According to PET-MAD-S 1.6 (machine-learned potential), Ca2MgHgAs4 (I-4m2) (remark: without LO-TO splitting) has a top zone-centre optical mode of 268 cm⁻¹. According to PBEsol, monoclinic SrMgO₄ (C2, #5) has a static dielectric constant of 8.9. At the HSE06 level, monoclinic C₂H₁₂B₂N₂ (P2₁/c, #14) (remark: doubtful) shows a CBM effective mass of 1.23 m₀. At the HSE06 level, trigonal Fe₃Co₃Cu₄ (P3m1, #156) (in the unit cell of Fe₃Co₃Pd₄) shows a density of states within about 0.2 eV of the Fermi energy of 0.324 states/eV per atom, a spin polarisation in the vicinity of the Fermi level of -29.26 % and a maximum atom-resolved spin moment of 3.337 μ_B. At the MN15-L level, trigonal Na₂LiCoH₆ (P-3m1, #164) shows a theoretical bandgap of 2.04 eV. According to HSE06, orthorhombic HgAs₂ (Pna2₁, #33) (in the unit cell of ZnAs₂) has a mean NN distance of 2.379 Å and a mean distance between the mercury site and the 4 closest atoms of 2.536 Å. According to PBEsol, low-temperature orthorhombic lanthanum cuprate (sheared by +2.25% between the [001] and [100] axes) has a density of states within about 0.4 eV of the Fermi energy of 0.157 states/eV per atom, a strain energy per atom of 1.979 meV/atom and a shear stress of 2.097 GPa. According to PBEsol, Pb2HFBr2 (P-4m2) (remark: doubtful: it relaxed to a cell whose proportions differ from the given one's by over 8%) has a theoretical direct gap Eg,dir of 2.571 eV. At the PBEsol level, rhombohedral ordered Rb₁.₅KLi₀.₅Bi (R-3m, #166) shows a bulk modulus B of 12 GPa. At the LAK level, tetragonal TaFe₆Cd (P4/mmm, #123) (in the unit cell of TaFe₆Ga) shows a net magnetic moment μ of 1.60 μB per atom. At the MACE-MPA-0 (machine-learned potential) level, monoclinic PbTiGeO₅ (C2/c, #15) shows an E_form of -2.24 eV atom⁻¹. According to PBEsol, tetragonal calcium thiogallate (I4/m, #87) has a mean atomic volume of 23.0 Å3/atom. In experiments on CaGa2S4 (P21/c), the volume is 22.55 Å³/atom (270 K, diffraction). At the HSE06 level, orthorhombic Ta₃Ti₃WIr₅ (Cmm2, #35) (at a pressure of 2.5 GPa) shows a theoretical bandgap of 0.00 eV. At the MACE-MPA-0 (machine-learned potential) level, monoclinic ordered Sn₀.₅Ge₀.₅O₂ (Cm, #8) shows an E_form of -1.64 eV atom⁻¹. At the HSE06 level, tetragonal Cd₇STe₆ (I-4m2, #119) (in the unit cell of Hg₇STe₆) shows a theoretical direct gap Eg,dir of 1.427 eV. According to r2SCAN, trigonal Hf₅TaSiC₃ (P3m1, #156) has a mean atomic volume of 15.9 Å3/atom. At the r2SCAN level, rhombohedral NaGaTe₂ (R-3m, #166) (in the unit cell of NaScTe₂) shows a theoretical bandgap of 0.00 eV. According to r2SCAN, orthorhombic Hf₁₁Ru (Immm, #71) (-3.6% biaxial strain parallel to (010)) (remark: doubtful) has a strain energy per atom of 18.50 meV/atom. At the LDA level, trigonal SrPb₂Te₃ (P-3m1, #164) shows an E_form of -0.82 eV atom⁻¹. According to PET-OMat-S (machine-learned potential), tetragonal Co₂CuAl₃ (P4/mmm, #123) (+0.75% biaxial strain parallel to (100)) has a mean atomic volume of 12.3 Å3/atom. At the PBEsol level, tetragonal SrCu₂SiS₄ (P-42c, #112) (at a pressure of 6 GPa) shows a hole effective mass (harmonic mean over directions) of 1.185 m₀. According to HSE12s, Ag3Bi2 (C2/m) has a mean atomic volume of 23.6 Å3/atom. According to LDA, tetragonal AgSn (P4mm, #99) has a theoretical bandgap of 0.00 eV. At the BEEF-vdW level, rhombohedral TaRu₂CrN₄ (R3m, #160) shows a density of states within about 0.2 eV of the Fermi energy of 0.370 states/eV per atom, a spin polarisation in the vicinity of the Fermi level of 95.02 % and a maximum atom-resolved spin moment of 2.767 μ_B. At the LDA level, tetragonal ordered Ir₂Mg₀.₅Zn₀.₅Hf (I4/mmm, #139) (in the unit cell of Ir₄MgZnAl₂) shows a density of states within about 0.2 eV of the Fermi energy of 0.176 states/eV per atom. At the rev-vdW-DF2 level, orthorhombic lutetium oxybromide (Pmmn, #59) shows a CBM effective mass of 0.36 m₀. At the r2SCANh level, monoclinic ordered ZnSiP₀.₅SbAs₀.₅ (C2, #5) shows a theoretical bandgap of 1.17 eV. According to PET-OMat-S (machine-learned potential), tetragonal CrPt₄CoP (P4/mmm, #123) has a G_Hill of 76.33 GPa, a Young's modulus E in the Hill approximation of 201.4 GPa, a single-crystal elastic constant C11 of 288.2 GPa, a single-crystal elastic constant C12 of 186.0 GPa, a single-crystal elastic constant C13 of 117.9 GPa and a single-crystal elastic constant C33 of 268.3 GPa. According to LDA, orthorhombic Cu₂TiSeTe₂ (Cmc2₁, #36) (remark: doubtful: it includes the strain energy of another functional's geometry) has an E_form of -0.37 eV atom⁻¹. According to rVV10, trigonal ordered PbCd₀.₅Zn₀.₅OS (P3m1, #156) has a bulk modulus B of 64 GPa. According to SevenNet-0 (machine-learned potential), trigonal Mg₂TaSe₃ (P-3m1, #164) (remark: without LO-TO splitting) has a top zone-centre optical mode of 300 cm⁻¹. According to LDA (VWN), CrMn2Pt (Fm-3m) (remark: doubtful) has a density of states within about 0.2 eV of the Fermi energy of 1.101 states/eV per atom, a mean Fermi speed of 3.001 10⁵ m/s, a spin polarisation in the vicinity of the Fermi level of -15.19 % and a maximum atom-resolved spin moment of 3.539 μ_B.